DFT results

1. karrooite (MgTi2O5) [Cmcm]: RPBE lattice parameter along the a axis 3.772 Å, b lattice parameter 9.903 Å, lattice parameter c 10.237 Å [experimental value: a = 3.745, b = 9.728, c = 9.99 Å (diffraction, on the paper's own axes)]
2. monoclinic bismuth sesquioxide: optB86b-vdW lattice parameter along the a axis 5.899 Å, b lattice parameter 8.109 Å, lattice parameter c 7.464 Å, unit cell parameter beta 112.38 ° [experimental value: a = 5.849, b = 8.164, c = 7.504 Å (alpha, monoclinic, 300 K, synchrotron powder XRD, on the paper's own axes)]